{"compound": "ScIn2N3", "space_group": "P3m1, trigonal", "system": "+1% biaxial strain in the (0001) plane", "method": "PBEsol on HSE06 bands + spin-orbit coupling", "electron mobility at 300 K (mean over directions) [cm²/(V s)]": 1301, "electron mobility at 300 K (in the strained plane, on average) [cm²/(V s)]": 1458, "electron mobility at 300 K (normal to the strained plane) [cm²/(V s)]": 987.2, "hole mobility at 300 K (mean over directions) [cm²/(V s)]": 34.25, "hole mobility at 300 K (in the strained plane, on average) [cm²/(V s)]": 49.51, "hole mobility at 300 K (normal to the strained plane) [cm²/(V s)]": 3.748}
{"compound": "MgZnO2", "space_group": "C2/m, monoclinic", "system": "-3% uniaxial strain along [010]", "method": "PBEsol on HSE06 bands + spin-orbit coupling", "electron mobility at 300 K (mean over directions) [cm²/(V s)]": 253.8, "electron mobility at 300 K (along the stress) [cm²/(V s)]": 251.8, "electron mobility at 300 K (across the stress, on average) [cm²/(V s)]": 254.7}
{"compound": "CsKCa2As2", "space_group": "P4mm, tetragonal", "method": "PBEsol on HSE06 bands + spin-orbit coupling", "electron mobility at 300 K (mean over directions) [cm²/(V s)]": 105.1, "electron mobility at 300 K (in the basal plane) [cm²/(V s)]": 108.2, "electron mobility at 300 K (along c) [cm²/(V s)]": 99.03}
{"compound": "Al2NP", "space_group": "Pmc21, orthorhombic", "method": "PBEsol on HSE06 bands + spin-orbit coupling", "electron mobility at 300 K (mean over directions) [cm²/(V s)]": 796.2, "hole mobility at 300 K (mean over directions) [cm²/(V s)]": 115.1}
{"compound": "ZrAuIn", "space_group": "F-43m, cubic", "system": "-0.75% biaxial strain in the (111) plane", "method": "PBEsol on HSE06 bands + spin-orbit coupling", "electron mobility at 300 K (mean over directions) [cm²/(V s)]": 505.6, "electron mobility at 300 K (in the strained plane, on average) [cm²/(V s)]": 496.2, "electron mobility at 300 K (normal to the strained plane) [cm²/(V s)]": 524.5, "hole mobility at 300 K (mean over directions) [cm²/(V s)]": 100.1, "hole mobility at 300 K (in the strained plane, on average) [cm²/(V s)]": 126.2, "hole mobility at 300 K (normal to the strained plane) [cm²/(V s)]": 47.69}
{"compound": "silicon phosphide", "space_group": "P-3m1, trigonal", "system": "+1% biaxial strain in the (0001) plane", "method": "PBEsol on HSE06 bands + spin-orbit coupling", "electron mobility at 300 K (mean over directions) [cm²/(V s)]": 164.8, "electron mobility at 300 K (in the strained plane, on average) [cm²/(V s)]": 159.6, "electron mobility at 300 K (normal to the strained plane) [cm²/(V s)]": 175.1, "hole mobility at 300 K (mean over directions) [cm²/(V s)]": 326.0, "hole mobility at 300 K (in the strained plane, on average) [cm²/(V s)]": 151.8, "hole mobility at 300 K (normal to the strained plane) [cm²/(V s)]": 674.5}
{"compound": "GeSiC2", "space_group": "P-6m2", "system": "+0.5% uniaxial strain along [11-20]", "method": "PBEsol on HSE06 bands + spin-orbit coupling", "electron mobility at 300 K (mean over directions) [cm²/(V s)]": 182.2, "electron mobility at 300 K (along the stress) [cm²/(V s)]": 243.8, "electron mobility at 300 K (across the stress, on average) [cm²/(V s)]": 151.4, "hole mobility at 300 K (mean over directions) [cm²/(V s)]": 65.13, "hole mobility at 300 K (along the stress) [cm²/(V s)]": 91.92, "hole mobility at 300 K (across the stress, on average) [cm²/(V s)]": 51.73}
{"compound": "BeHgS2", "space_group": "P-4m2, tetragonal", "method": "PBEsol on HSE06 bands + spin-orbit coupling", "remark": "doubtful", "electron mobility at 300 K (mean over directions) [cm²/(V s)]": 200.1, "electron mobility at 300 K (in the basal plane) [cm²/(V s)]": 189.6, "electron mobility at 300 K (along c) [cm²/(V s)]": 221.1, "hole mobility at 300 K (mean over directions) [cm²/(V s)]": 30.03, "hole mobility at 300 K (in the basal plane) [cm²/(V s)]": 26.20, "hole mobility at 300 K (along c) [cm²/(V s)]": 37.69}
{"compound": "chalcopyrite zinc silicon nitride", "method": "PBEsol on HSE06 bands + spin-orbit coupling", "electron mobility at 300 K (mean over directions) [cm²/(V s)]": 393.1, "electron mobility at 300 K (in the basal plane) [cm²/(V s)]": 440.6, "electron mobility at 300 K (along c) [cm²/(V s)]": 298.1, "electron mobility at 300 K (in the strained plane, on average) [cm²/(V s)]": 440.6, "electron mobility at 300 K (normal to the strained plane) [cm²/(V s)]": 298.1, "hole mobility at 300 K (mean over directions) [cm²/(V s)]": 45.00}
{"compound": "2H-aluminum nitride", "system": "+1.5% shear strain between [0001] and [1-100]", "method": "PBEsol on HSE06 bands + spin-orbit coupling", "electron mobility at 300 K (mean over directions) [cm²/(V s)]": 838.4, "hole mobility at 300 K (mean over directions) [cm²/(V s)]": 71.27, "lab value": "unstrained AlN (P63mc): electron mobility 426 cm²/(V s); unstrained AlN (wurtzite, P63mc): hole mobility 14 cm²/(V s) (300 K, intrinsic)"}
{"compound": "AlBN2", "space_group": "Cm, monoclinic", "system": "at 1.5 GPa", "method": "PBEsol on HSE06 bands + spin-orbit coupling", "electron mobility at 300 K (mean over directions) [cm²/(V s)]": 148.6}
{"compound": "BeH2", "space_group": "I-42d", "system": "-3.6% uniaxial strain along [100]", "method": "PBEsol on HSE06 bands + spin-orbit coupling", "electron mobility at 300 K (mean over directions) [cm²/(V s)]": 209.4, "electron mobility at 300 K (along the stress) [cm²/(V s)]": 188.5, "electron mobility at 300 K (across the stress, on average) [cm²/(V s)]": 219.8, "hole mobility at 300 K (mean over directions) [cm²/(V s)]": 55.13, "hole mobility at 300 K (along the stress) [cm²/(V s)]": 51.67, "hole mobility at 300 K (across the stress, on average) [cm²/(V s)]": 56.86}
{"compound": "SrP", "space_group": "P-6m2, hexagonal", "method": "PBEsol on HSE06 bands + spin-orbit coupling", "electron mobility at 300 K (mean over directions) [cm²/(V s)]": 105.4, "electron mobility at 300 K (in the basal plane) [cm²/(V s)]": 50.70, "electron mobility at 300 K (along c) [cm²/(V s)]": 214.8, "hole mobility at 300 K (mean over directions) [cm²/(V s)]": 41.97, "hole mobility at 300 K (in the basal plane) [cm²/(V s)]": 34.45, "hole mobility at 300 K (along c) [cm²/(V s)]": 57.02}
{"compound": "MgScNO", "space_group": "P4/mmm", "system": "+1.2% uniaxial strain along [001]", "method": "PBEsol on HSE06 bands + spin-orbit coupling", "remark": "doubtful", "electron mobility at 300 K (mean over directions) [cm²/(V s)]": 490.4, "electron mobility at 300 K (along the stress) [cm²/(V s)]": 42.20, "electron mobility at 300 K (across the stress, on average) [cm²/(V s)]": 714.5, "hole mobility at 300 K (mean over directions) [cm²/(V s)]": 311.9, "hole mobility at 300 K (along the stress) [cm²/(V s)]": 35.06}
{"compound": "AgBS2", "space_group": "I-42d, tetragonal", "system": "-3% biaxial strain in the (001) plane", "method": "PBEsol on HSE06 bands + spin-orbit coupling", "remark": "doubtful", "electron mobility at 300 K (mean over directions) [cm²/(V s)]": 341.4, "electron mobility at 300 K (in the strained plane, on average) [cm²/(V s)]": 339.5, "electron mobility at 300 K (normal to the strained plane) [cm²/(V s)]": 345.1, "hole mobility at 300 K (mean over directions) [cm²/(V s)]": 80.13, "hole mobility at 300 K (in the strained plane, on average) [cm²/(V s)]": 91.07, "hole mobility at 300 K (normal to the strained plane) [cm²/(V s)]": 58.23}
{"compound": "GaAl2N3", "space_group": "Immm, orthorhombic", "method": "PBEsol on HSE06 bands + spin-orbit coupling", "electron mobility at 300 K (mean over directions) [cm²/(V s)]": 502.6, "electron mobility at 300 K (in the strained plane, on average) [cm²/(V s)]": 431.4, "electron mobility at 300 K (normal to the strained plane) [cm²/(V s)]": 644.8, "hole mobility at 300 K (mean over directions) [cm²/(V s)]": 128.0, "hole mobility at 300 K (in the strained plane, on average) [cm²/(V s)]": 159.5, "hole mobility at 300 K (normal to the strained plane) [cm²/(V s)]": 65.19}
{"compound": "Sr2SeTe", "space_group": "P4/mmm, tetragonal", "method": "PBEsol on HSE06 bands + spin-orbit coupling", "electron mobility at 300 K (mean over directions) [cm²/(V s)]": 50.69, "electron mobility at 300 K (in the basal plane) [cm²/(V s)]": 58.47, "electron mobility at 300 K (along c) [cm²/(V s)]": 35.13}
{"compound": "2H-zinc sulfide", "system": "-1.5% uniaxial strain along [1-100]", "method": "PBEsol on HSE06 bands + spin-orbit coupling", "electron mobility at 300 K (mean over directions) [cm²/(V s)]": 442.0, "electron mobility at 300 K (along the stress) [cm²/(V s)]": 423.6, "electron mobility at 300 K (across the stress, on average) [cm²/(V s)]": 451.2, "hole mobility at 300 K (mean over directions) [cm²/(V s)]": 53.02, "hole mobility at 300 K (along the stress) [cm²/(V s)]": 95.09, "hole mobility at 300 K (across the stress, on average) [cm²/(V s)]": 31.98, "lab value": "ZnS (cubic, -43m, F-43m): electron mobility 165 cm²/(V s) (300 K, undoped); unstrained ZnS (phase not stated): hole mobility 10 cm²/(V s) (300 K, high purity)"}
{"compound": "NaGeAs", "space_group": "P3m1", "method": "PBEsol on HSE06 bands + spin-orbit coupling", "electron mobility at 300 K (mean over directions) [cm²/(V s)]": 277.4, "electron mobility at 300 K (in the basal plane) [cm²/(V s)]": 325.9, "electron mobility at 300 K (along c) [cm²/(V s)]": 180.3, "hole mobility at 300 K (mean over directions) [cm²/(V s)]": 50.12, "hole mobility at 300 K (in the basal plane) [cm²/(V s)]": 8.510, "hole mobility at 300 K (along c) [cm²/(V s)]": 133.3}
{"compound": "sodium telluride", "space_group": "P4/nmm, tetragonal", "method": "PBEsol on HSE06 bands + spin-orbit coupling", "electron mobility at 300 K (mean over directions) [cm²/(V s)]": 110.8, "electron mobility at 300 K (in the basal plane) [cm²/(V s)]": 105.5, "electron mobility at 300 K (along c) [cm²/(V s)]": 121.5}
{"compound": "tetragonal ZrOS", "space_group": "P4/nmm", "method": "PBEsol on HSE06 bands + spin-orbit coupling", "electron mobility at 300 K (mean over directions) [cm²/(V s)]": 209.2, "electron mobility at 300 K (in the basal plane) [cm²/(V s)]": 237.1, "electron mobility at 300 K (along c) [cm²/(V s)]": 153.4, "hole mobility at 300 K (mean over directions) [cm²/(V s)]": 114.5, "hole mobility at 300 K (in the basal plane) [cm²/(V s)]": 134.2, "hole mobility at 300 K (along c) [cm²/(V s)]": 74.94}
{"compound": "tin monosulfide", "space_group": "Cmc21, orthorhombic", "system": "at 2 GPa", "method": "PBEsol on HSE06 bands + spin-orbit coupling", "electron mobility at 300 K (mean over directions) [cm²/(V s)]": 213.1, "hole mobility at 300 K (mean over directions) [cm²/(V s)]": 298.6, "lab value": "SnS (Pnma): electron mobility 92 cm²/(V s) (single crystal, 1.7e+18 carriers per cm³, 298 K, n-type, S-deficient SnS1-x (Sn:S about 1:0.96)); SnS (Pnma) at ambient pressure: hole mobility 90 cm²/(V s) (295 K)"}
{"compound": "lithium aluminum telluride", "space_group": "P-3m1, trigonal", "method": "PBEsol on HSE06 bands + spin-orbit coupling", "electron mobility at 300 K (mean over directions) [cm²/(V s)]": 139.6, "electron mobility at 300 K (in the basal plane) [cm²/(V s)]": 159.8, "electron mobility at 300 K (along c) [cm²/(V s)]": 99.24, "hole mobility at 300 K (mean over directions) [cm²/(V s)]": 66.86, "hole mobility at 300 K (in the basal plane) [cm²/(V s)]": 73.82, "hole mobility at 300 K (along c) [cm²/(V s)]": 52.95}
{"compound": "AlB2N3", "space_group": "I-4m2, tetragonal", "system": "at 1.5 GPa", "method": "PBEsol on HSE06 bands + spin-orbit coupling", "electron mobility at 300 K (mean over directions) [cm²/(V s)]": 585.5, "electron mobility at 300 K (in the basal plane) [cm²/(V s)]": 536.2, "electron mobility at 300 K (along c) [cm²/(V s)]": 684.0, "hole mobility at 300 K (mean over directions) [cm²/(V s)]": 87.45, "hole mobility at 300 K (in the basal plane) [cm²/(V s)]": 93.71, "hole mobility at 300 K (along c) [cm²/(V s)]": 74.92}
{"compound": "CdZnTe2", "space_group": "R3m, rhombohedral", "method": "PBEsol on HSE06 bands + spin-orbit coupling", "electron mobility at 300 K (mean over directions) [cm²/(V s)]": 1113, "electron mobility at 300 K (in the basal plane) [cm²/(V s)]": 1122, "electron mobility at 300 K (along c) [cm²/(V s)]": 1095, "hole mobility at 300 K (mean over directions) [cm²/(V s)]": 141.8, "hole mobility at 300 K (in the basal plane) [cm²/(V s)]": 179.1, "hole mobility at 300 K (along c) [cm²/(V s)]": 67.01}
{"compound": "CdZnSeTe", "space_group": "Pmm2, orthorhombic", "system": "+2% biaxial strain in the (001) plane", "method": "PBEsol on HSE06 bands + spin-orbit coupling", "electron mobility at 300 K (mean over directions) [cm²/(V s)]": 840.2, "electron mobility at 300 K (in the strained plane, on average) [cm²/(V s)]": 835.4, "electron mobility at 300 K (normal to the strained plane) [cm²/(V s)]": 849.7, "hole mobility at 300 K (mean over directions) [cm²/(V s)]": 102.9, "hole mobility at 300 K (in the strained plane, on average) [cm²/(V s)]": 118.7, "hole mobility at 300 K (normal to the strained plane) [cm²/(V s)]": 71.37}
{"compound": "AlSiCN", "space_group": "P3m1", "method": "PBEsol on HSE06 bands + spin-orbit coupling", "electron mobility at 300 K (mean over directions) [cm²/(V s)]": 404.6, "electron mobility at 300 K (in the basal plane) [cm²/(V s)]": 370.2, "electron mobility at 300 K (along c) [cm²/(V s)]": 473.3, "electron mobility at 300 K (along the stress) [cm²/(V s)]": 370.2, "electron mobility at 300 K (across the stress, on average) [cm²/(V s)]": 421.8, "hole mobility at 300 K (mean over directions) [cm²/(V s)]": 80.97}
{"compound": "wurtzite boron phosphide", "space_group": "P63mc, hexagonal", "method": "PBEsol on HSE06 bands + spin-orbit coupling", "remark": "doubtful", "electron mobility at 300 K (mean over directions) [cm²/(V s)]": 3583, "electron mobility at 300 K (in the basal plane) [cm²/(V s)]": 2842, "electron mobility at 300 K (along c) [cm²/(V s)]": 5063, "hole mobility at 300 K (mean over directions) [cm²/(V s)]": 2011, "hole mobility at 300 K (in the basal plane) [cm²/(V s)]": 2156, "hole mobility at 300 K (along c) [cm²/(V s)]": 1721, "lab value": "BP (F-43m): electron mobility 40 cm²/(V s) (300 K), electron mobility 120 cm²/(V s) (300 K, drift mobility, purest material), hole mobility 500 cm²/(V s) (300 K, drift mobility, purest material); BP (zincblende, F-43m): hole mobility 500 cm²/(V s) (300 K, heavy holes)"}
{"compound": "rock-salt ZnO", "space_group": "Fm-3m", "system": "+0.75% uniaxial strain along [001]", "method": "PBEsol on HSE06 bands + spin-orbit coupling", "electron mobility at 300 K (mean over directions) [cm²/(V s)]": 392.9, "electron mobility at 300 K (along the stress) [cm²/(V s)]": 387.4, "electron mobility at 300 K (across the stress, on average) [cm²/(V s)]": 395.6, "lab value": "unstrained ZnO (wurtzite, P63mc): electron mobility 200 cm²/(V s) (bulk)"}
{"compound": "SnSiO4", "space_group": "Cmmm, orthorhombic", "system": "+3% biaxial strain in the (010) plane", "method": "PBEsol on HSE06 bands + spin-orbit coupling", "electron mobility at 300 K (mean over directions) [cm²/(V s)]": 392.1, "electron mobility at 300 K (in the strained plane, on average) [cm²/(V s)]": 412.4, "electron mobility at 300 K (normal to the strained plane) [cm²/(V s)]": 351.6}
{"compound": "rock salt gallium nitride", "method": "PBEsol on HSE06 bands + spin-orbit coupling", "electron mobility at 300 K (mean over directions) [cm²/(V s)]": 891.1, "hole mobility at 300 K (mean over directions) [cm²/(V s)]": 82.24, "lab value": "GaN (2H, P63mc): electron mobility 900 cm²/(V s) (300 K, donor density 1e16 cm-3); GaN (wurtzite, P63mc): hole mobility 30 cm²/(V s)"}
{"compound": "AlBNP", "space_group": "P3m1", "system": "at 15 GPa", "method": "PBEsol on HSE06 bands + spin-orbit coupling", "electron mobility at 300 K (mean over directions) [cm²/(V s)]": 406.9, "electron mobility at 300 K (in the basal plane) [cm²/(V s)]": 351.0, "electron mobility at 300 K (along c) [cm²/(V s)]": 518.9, "hole mobility at 300 K (mean over directions) [cm²/(V s)]": 210.6, "hole mobility at 300 K (in the basal plane) [cm²/(V s)]": 287.0, "hole mobility at 300 K (along c) [cm²/(V s)]": 57.91}